YSbO$_{2}$S [P3m1] | MACE-MPA-0+D3(BJ) (machine-learned potential) | bulk modulus K 108 GPa
ordered Mg$_{0.5}$Cd$_{0.5}$Se$_{0.5}$Te$_{0.5}$ [R3m] | PET-OMat-S (machine-learned potential) | bulk modulus K 38 GPa
Cs$_{2}$GeCl$_{5}$Br [I4mm], +1.6% uniaxial strain parallel to [110] | HISS (remark: without LO-TO splitting) | ω$_{max}$(Γ) 321 cm-1
CrTe2 [P63/mmc] | DFT (LDA) (remark: not the ground state; doubtful) | lowest ω$_{opt}$(Γ) (< 0 if imaginary) 17.25 cm-1
gamma''-NbNi$_{3}$ | HISS | atomic volume 12 A^3/atom; vs experiment: volume 12.14 Å³/atom (diffraction)
MnIrRhSn [Pmmm] | DFT (LDA) (remark: not the ground state) | mean density of states in a window of roughly ±0.2 eV centred on E$_{F}$ 0.678 states/eV per atom | Fermi velocity averaged over the Fermi surface 3.209 10⁵ m/s | spin polarization near E$_{F}$ 30.96 % | largest on-site spin moment 3.408 μB
ordered Mg$_{0.2}$Cd$_{0.8}$Te [R3m] | DFT-PBEsol | single-crystal elastic constant C13 27.40 GPa | single-crystal elastic constant C33 64.86 GPa | single-crystal elastic constant C44 11.72 GPa | ν$_{H}$ 0.348 | longitudinal wave velocity of the polycrystalline aggregate 3.277 km/s | isotropic aggregate V$_{S}$ 1.581 km/s
LaNiO$_{4}$ (lanthanum nickel oxide) [P-1], -2% uniaxial strain parallel to [001] | PBEsol+DMFT | largest long-lived d-shell local moment in the paramagnetic state 1.051 μB | largest unscreened (instantaneous) d-shell local moment 1.358 μB
Rb$_{2}$PtSe$_{2}$ (rubidium platinum selenide) [Immm], (100) plane strained biaxially by +3.6%, remaining dimensions unchanged | SOGGA | lowest ω$_{opt}$(Γ) (< 0 if imaginary) 44.52 cm-1
Hf$_{3}$InN (hafnium indium nitride) [Cmcm] | PET-OMAD-S (machine-learned potential) | Voigt–Reuss–Hill shear modulus 73.22 GPa | polycrystalline Young's modulus (Hill) 186.6 GPa | ν$_{H}$ 0.274 | longitudinal wave velocity of the polycrystalline aggregate 4.304 km/s | isotropic aggregate V$_{S}$ 2.400 km/s | Debye temperature Θ$_{D}$ from the average sound velocity 307.3 K
ordered Mg$_{0.5}$Zn$_{0.5}$O [P-4m2] | DFT-PBEsol | theoretical E$_{g}$^dir 1.913 eV; vs experiment: Mg0.5Zn0.5O (alloy, P63mc): band gap 4.5 eV (film)
CsAgPtF$_{6}$ (cesium silver platinum fluoride) [P312] | DFT-PBEsol | bulk modulus K 22 GPa
intermetallic Ba$_{4}$AuZn [P4/mmm] | DFT-PBEsol | atomic volume 39 A^3/atom
CaCuPtSi$_{2}$ (calcium copper platinum silicide) [I-4m2], -1.2% equibiaxial strain in (001) | r²SCAN+SOC | atomic volume 16 A^3/atom
CaBiAsO6 [P312] | DFT-r2SCAN | density ρ 5.915 g cm⁻³ | average nearest-neighbor distance 1.939 Å | a-axis length 5.204 Å | cell parameter along the c axis 5.027 Å | average distance between Bi and its 6 nearest neighbours 2.097 Å | average distance between As and its 6 nearest neighbours 1.851 Å
Al$_{2}$SSe$_{2}$ [Imm2] | DFT-HSE06 | theoretical bandgap energy 3.3 eV
GaAl2P2As [P3m1], at 0.5 GPa | DFT-r2SCAN | atomic volume 21 A^3/atom
Y$_{2}$FeZnC (yttrium iron zinc carbide) [P4/mmm], +2.4% uniaxial strain parallel to [110] | DFT-r2SCAN | mean density of states in a window of roughly ±0.2 eV centred on E$_{F}$ 0.409 states/eV per atom | E(ε) − E(0) 3.637 meV atom⁻¹ | tension-positive uniaxial stress 2.734 GPa
Ba$_{3}$Se$_{2}$Te [P-3m1] | DFT-PBEsol | static dielectric constant κ 14
intermetallic LaYInGa [P4mm] | DFT-PBEsol | product of resistivity and electron mean free path, averaged over directions 20.48 10⁻¹⁶ Ω m² | in-plane ρ$_{0}$ × λ (⊥ c) 19.48 10⁻¹⁶ Ω m² | product of resistivity and electron mean free path along the c direction 22.82 10⁻¹⁶ Ω m² | ν$_{H}$ 0.302 | longitudinal wave velocity of the polycrystalline aggregate 3.849 km/s | isotropic aggregate V$_{S}$ 2.049 km/s
LaAgCdAs$_{2}$ (lanthanum silver cadmium arsenide) [P3m1] | PET-OMat-S (machine-learned potential) | single-crystal elastic constant C44 16.15 GPa | ν$_{H}$ 0.314 | longitudinal wave velocity of the polycrystalline aggregate 3.755 km/s | isotropic aggregate V$_{S}$ 1.955 km/s | Debye temperature Θ$_{D}$ from the average sound velocity 223.6 K
intermetallic MgYRh$_{4}$ [F-43m] | TM | atomic volume 17 A^3/atom
intermetallic Rh$_{2}$Ni$_{3}$ [Immm], (100) plane strained biaxially by -1.5%, remaining dimensions unchanged | r²SCAN+rVV10 | mean density of states in a window of roughly ±0.2 eV centred on E$_{F}$ 0.964 states/eV per atom | spin polarization near E$_{F}$ -61.87 % | largest on-site spin moment 0.941 μB
ordered Hf$_{1.5}$Ti$_{1.5}$MoGa$_{2}$ [C2/m] | r²SCAN+SOC | atomic volume 17 A^3/atom
Ba4SbAs [Cmcm] | DFT-HSE06 | mean density of states in a window of roughly ±0.4 eV centred on E$_{F}$ 0.427 states/eV per atom | Voigt–Reuss–Hill shear modulus 15.02 GPa | polycrystalline Young's modulus (Hill) 37.50 GPa | maximum zone-centre vibrational frequency of the computational cell 120.4 cm-1 | mixing energy relative to Ba$_{2}$As and Ba$_{2}$Sb in the I4/mmm structure 12.39 meV atom⁻¹ | ν$_{H}$ 0.249
Pd2Cl5F3 [Cm] | WC (remark: doubtful: it includes the strain energy of another functional's geometry) | enthalpy of formation -0.6 eV/atom
Sn$_{2}$Ge$_{9}$Pb [P3m1] | HSEsol+SOC | atomic volume 26 A^3/atom
WZ InAs | r²SCAN+rVV10+SOC | atomic volume 28 A^3/atom; vs experiment: InAs (F-43m): volume 27.79 Å³/atom (diffraction)
intermetallic Ni$_{4}$NbWAl$_{6}$ [C2/m] | MS-PBEl | mean density of states in a window of roughly ±0.4 eV centred on E$_{F}$ 0.547 states/eV per atom
ScZr4TiSi4 [P4/m] | rev-vdW-DF2 | mean density of states in a window of roughly ±0.2 eV centred on E$_{F}$ 0.969 states/eV per atom
PtSiP$_{2}$ [P-4m2] | DFT-PBEsol | lowest ω$_{opt}$(Γ) (< 0 if imaginary) 121.1 cm-1
Bi$_{6}$WO$_{12}$ (bismuth tungsten oxide) [R-3], applied [1-100]–[11-20] shear of +4.5% | DFT-r2SCAN | E(ε) − E(0) 2.697 meV atom⁻¹ | shear stress component 1.212 GPa